Calculated properties

We ran r²SCAN shifted to the HSE06 gap on NaTl₂Sc₃F₁₂ (R-3m) and found that its zero-frequency electronic refractive index is 1.55, its ε_∞ is 2.42, its optical constant n at 589 nm is 1.57, its optical anisotropy Δn in the long-wavelength limit is 0.034, its optical birefringence at 589 nm is 0.037 and its Abbe number is 44.
When C₁₂H₂₂N₂O₂S₂ (P-1) is calculated with r²SCAN+rVV10 shifted to the HSE06 gap, the zero-frequency electronic refractive index is 1.69, the ε_∞ is 2.86, the optical constant n at 589 nm is 1.71, the optical anisotropy Δn in the long-wavelength limit is 0.119, the optical birefringence at 589 nm is 0.131 and the Abbe number is 46.
When CuAu-ordered Ga₀.₅Al₀.₅N is calculated with r²SCAN shifted to the HSE06 gap, the zero-frequency electronic refractive index is 2.12, the ε_∞ is 4.47, the optical constant n at 589 nm is 2.16, the optical anisotropy Δn in the long-wavelength limit is 0.006, the optical birefringence at 589 nm is 0.005 and the Abbe number is 33. When Ga0.5Al0.5N (alloy, P63mc) is measured, the electronic permittivity is 4.4 (film, in the basal plane, infrared ellipsometry).
When MgSiF6·6H2O (P21/c) is calculated with r²SCAN+rVV10 shifted to the HSE06 gap, the zero-frequency electronic refractive index is 1.36, the ε_∞ is 1.86, the optical constant n at 589 nm is 1.37, the optical anisotropy Δn in the long-wavelength limit is 0.021, the optical birefringence at 589 nm is 0.021 and the Abbe number is 110. In the lab, MgSiF6(H2O)6 (trigonal) shows a refractive index of 1.3439 (at 589 nm).
When RbRhVCl6 (P312) is calculated with r²SCAN+U+rVV10 shifted to the HSE06 gap, the zero-frequency electronic refractive index is 1.92, the ε_∞ is 3.68, the optical constant n at 589 nm is 2.52, the optical anisotropy Δn in the long-wavelength limit is 0.137, the optical birefringence at 589 nm is 0.962 and the direct absorption edge (α = 1 μm⁻¹) is 2.01 eV.
When C₂₁H₁₄F₂OS (P2₁) is calculated with r²SCAN+rVV10 shifted to the HSE06 gap, the zero-frequency electronic refractive index is 1.90, the ε_∞ is 3.60, the optical constant n at 589 nm is 2.00, the optical anisotropy Δn in the long-wavelength limit is 0.565, the optical birefringence at 589 nm is 0.720 and the Abbe number is 11.
We ran r²SCAN+U+rVV10 shifted to the HSE06 gap on C₄H₁₂N₂O₆V₂ (P2₁/c) and found that its zero-frequency electronic refractive index is 1.80, its ε_∞ is 3.24, its optical constant n at 589 nm is 1.84, its optical anisotropy Δn in the long-wavelength limit is 0.109, its optical birefringence at 589 nm is 0.118 and its Abbe number is 32.
We ran r²SCAN+U shifted to the HSE06 gap on spinel zinc chromite and found that its zero-frequency electronic refractive index is 2.07, its ε_∞ is 4.26, its optical constant n at 589 nm is 2.11, its Abbe number is 33, its direct absorption edge (α = 1 μm⁻¹) is 4.97 eV and its calculated excess of the optical onset over the energy gap is 0.38 eV.